{"compound": "YInN₂", "space_group": "R3̄m, no. 166", "system": "in the ScInN₂ lattice", "method": "DFT-r2SCAN", "calculated minimum vertical band gap [eV]": 1.501}
{"compound": "ordered Cd₀.₅Zn₀.₅S", "space_group": "P4̄m2, no. 115", "method": "HSE06@PBE", "calculated minimum vertical band gap [eV]": 2.516}
{"compound": "antifluorite Li₂Se", "system": "-2% axial strain in the [111] direction", "method": "HSE06@PBE", "calculated minimum vertical band gap [eV]": 4.381}
{"compound": "cubic BaF₂", "system": "+1.2% axial strain in the [001] direction", "method": "B3LYP", "calculated minimum vertical band gap [eV]": 9.169, "experimental value": "unstrained BaF2 (Fm-3m): smallest direct gap = 11.0 eV (far-UV reflectance)"}
{"compound": "α-GeTe", "system": "-2% biaxial strain parallel to (0001)", "method": "PBE0@PBE", "calculated minimum vertical band gap [eV]": 1.607}
{"compound": "cubic double perovskite Pb₂MgWO₆", "system": "in the Ba₂MgWO₆ lattice", "method": "DFT-PBEsol", "calculated minimum vertical band gap [eV]": 2.545}
{"compound": "NaInO₂", "space_group": "R3̄m, no. 166", "system": "-2.25% axial strain in the [0001] direction", "method": "GLLB-SC", "calculated minimum vertical band gap [eV]": 4.602, "experimental value": "unstrained NaInO2 (rhombohedral delafossite, R-3m): band gap = 3.9 eV (powder, diffuse reflectance spectroscopy)"}
{"compound": "BaCu₂Se₂", "space_group": "I4/mmm, no. 139", "method": "DFT-PBE", "calculated minimum vertical band gap [eV]": 0.436, "experimental value": "BaCu2Se2 (Pnma): band gap = 1.63 eV (diffuse reflectance)"}
{"compound": "zincblende BP", "system": "+2.25% shear deformation between [110] and [001]", "method": "HSEsol", "calculated minimum vertical band gap [eV]": 4.028, "experimental value": "BP (F-43m): smallest direct gap = 4.25 eV (film, photo- and electroreflectance)"}
{"compound": "GaAl3N4", "space_group": "I-42m", "system": "-3% biaxial strain in the (100) plane", "method": "HSE06@PBE", "calculated minimum vertical band gap [eV]": 4.513, "experimental value": "Al0.75Ga0.25N (alloy, wurtzite, P63mc): band gap = 5.25 eV (film, 300 K, deep-UV photoluminescence)"}
{"compound": "rocksalt NaF", "space_group": "Fm3̄m, no. 225", "method": "HSE06@PBE", "calculated minimum vertical band gap [eV]": 8.441, "experimental value": "band gap = 11.5 eV (approximate)"}
{"compound": "AlBNP", "space_group": "P3m1", "system": "+2.4% biaxial strain in the (0001) plane", "method": "GW (G₀W₀@PBE)", "calculated minimum vertical band gap [eV]": 2.259}
{"compound": "rocksalt NaBr", "space_group": "Fm3̄m, no. 225", "system": "-1.5% biaxial strain parallel to (110)", "method": "WC", "calculated minimum vertical band gap [eV]": 4.088, "experimental value": "unstrained NaBr (NaCl structure, Fm-3m): band gap = 7.5 eV"}
{"compound": "AlBN₂", "space_group": "R3m, no. 160", "system": "-2% biaxial strain parallel to (112̄0)", "method": "PBE0@PBE", "calculated minimum vertical band gap [eV]": 5.979}
{"compound": "rutile SnO₂", "method": "PBE0@PBE", "calculated minimum vertical band gap [eV]": 3.435, "experimental value": "band gap = 3.6 eV (n-type)"}
{"compound": "LiBaAs", "space_group": "P6̄m2, no. 187", "system": "at 1.5 GPa", "method": "LDA (VWN)", "calculated minimum vertical band gap [eV]": 0.476}
{"compound": "w-BN", "space_group": "P63mc", "system": "+0.8% biaxial strain in the (11-20) plane", "method": "HSE06@PBE", "calculated minimum vertical band gap [eV]": 9.904, "experimental value": "BN (hexagonal (layered), P63/mmc): smallest direct gap = 6.42 eV (film, 300 K, photocurrent excitation spectroscopy)"}
{"compound": "GaInBP3", "space_group": "P3m1", "method": "DFT-PBE", "calculated minimum vertical band gap [eV]": 0.160}
{"compound": "AlB3N4", "space_group": "P-4m2", "method": "PBE0@PBE", "calculated minimum vertical band gap [eV]": 5.515}
{"compound": "rocksalt CaSe", "method": "GW (G₀W₀@PBE)", "calculated minimum vertical band gap [eV]": 4.628, "experimental value": "smallest direct gap = 4.9 eV (at an unstated temperature)"}
{"compound": "B1 LiCl", "method": "GW (G₀W₀@PBEsol)", "calculated minimum vertical band gap [eV]": 9.084, "experimental value": "band gap = 9.4 eV"}
{"compound": "NaSbF₆", "space_group": "Fm3̄m, no. 225", "system": "+1.5% axial strain in the [111] direction", "method": "HSE06@PBE", "calculated minimum vertical band gap [eV]": 7.703}
{"compound": "cubic Rb₂Se", "system": "ε_biax = -2.25% in the (001) plane, all other strains zero", "method": "DFT-PBEsol", "calculated minimum vertical band gap [eV]": 2.313}
{"compound": "Cs₂NaInF₆", "space_group": "Fm3̄m, no. 225", "method": "DFT-PBE", "calculated minimum vertical band gap [eV]": 5.362}